First-principles data

CsLuS$_2$ [#194]
functional: HSE06
calculated least direct gap: 3.88 eV

La$_2$ZnSnO$_6$ [#14]
functional: r2SCAN
density: 7.05 g/cm³
energy above competing phases: 19 meV/atom
cohesive energy: 5.74 eV/atom

rock-salt titanium(IV) carbide
functional: r2SCAN
mean linear thermal expansion at 300 K in the full quasi-harmonic approximation by r2SCAN: 6.0 10⁻⁶/K
share of the other modes' expansion at 300 K that stiffening modes cancel, by r2SCAN: 0.0 %
observed: linear thermal expansion coefficient 7.2 10⁻⁶/K (nominal average value)

BaBePb$_3$ [#221]
functional: r2SCAN
volume: 29.7 Å³/atom

lautite (CuAsS)
functional: HSE06 with spin-orbit coupling
calculated band gap: 0.57 eV

SrZn$_2$O$_3$ [#36]
functional: HSE06
energy of formation: -1.94 eV/atom

Ni₄Ho₃NaB₁₆ [I4̄m2, #119]
functional: PBEsol
density: 6.57 g/cm³
states at Fermi level: 0.15 per eV per atom

InTeI [#14]
functional: r2SCAN+rVV10
static permittivity: 10.3

ScI3 [R-3], no spin
functional: r2SCAN
volume: 40.6 Å³/atom

SiOF$_2$ [#63]
functional: r2SCAN+rVV10
calculated band gap: 7.31 eV

La$_2$MgTiO$_6$ (lanthanum magnesium titanate) [#11]
functional: r2SCAN
volume: 12.3 Å³/atom
observed: La2MgTiO6 (P21/c): volume 12.10 Å³/atom (diffraction)

Cd2P2O7 [C2/m]
functional: r2SCAN
net moment: 0.00 μB/atom

Au$_2$O$_3$ (gold sesquioxide) [#43]
functional: r2SCAN
density: 11.08 g/cm³
energy above competing phases: -46 meV/atom
cohesive energy: 3.22 eV/atom
observed: density 10.61 g/cm³

KYZn$_2$Sb$_2$ [#194], temperature: 300
functional: Boltzmann equation in PET-MAD, on a structure that the potential relaxed and DFT didn't
share of the lattice thermal conductivity that is tunnelling between modes at 300 K by the Boltzmann equation in a learned potential: 5 %
share of the heat-carrying phonons' scattering that is by four-phonon collisions at 300 K by the Boltzmann equation in a learned potential: 9 %
free path beyond which half of the heat is carried at 300 K by the Boltzmann equation in a learned potential: 18.6 nm

AgTmS2 [I41md]
functional: r2SCAN+rVV10
depth of the polar well: 2.7 meV per atom
barrier to reversing the polarisation: 2.7 meV per atom

K2NiF4-type Ca2GeO4 [I4/mmm]
functional: HSE06
calculated least direct gap: 5.65 eV
density: 4.42 g/cm³
energy above competing phases: 133 meV/atom
observed: density 4.42 g/cm³ (K2NiF4 type, 298 K, X-ray density, X-ray powder diffraction)

Ti$_7$C [#156]
functional: r2SCAN
energy of formation: -0.24 eV/atom

Cs$_2$NaGaP$_2$ [#72]
functional: r2SCAN+rVV10
static permittivity: 11.0

Tl$_2$BaS$_2$ [#166]
functional: r2SCAN+rVV10
density-of-states mass of the electrons: 1.73 mₑ
electron mass in the lightest direction: 0.46 mₑ
electron mass in the heaviest direction: 0.82 mₑ
electrons' distance to the next band at their edge: 0.59 eV
density-of-states mass of the holes: 0.41 mₑ
hole mass in the lightest direction: 0.33 mₑ

TiTa$_2$C$_2$ [#166]
functional: r2SCAN
resistivity at 300 K of a square wire 8 nm wide in r2SCAN: 41.6 μΩ cm

monoclinic Cu2GeS3 [Cc], no spin
functional: HSE06
calculated band gap: 1.06 eV
observed: Cu2GeS3 (Cc): band gap 1.65 eV (powder, 295 K, quantum-efficiency edge)

ScPtZnAl [F-43m]
functional: r2SCAN
volume: 15.9 Å³/atom

HfCo$_2$Ge$_2$ [#139]
functional: r2SCAN
volume: 14.2 Å³/atom

Mg5HfAl2B4 [P-6m2]
functional: PBEsol
volume: 15.1 Å³/atom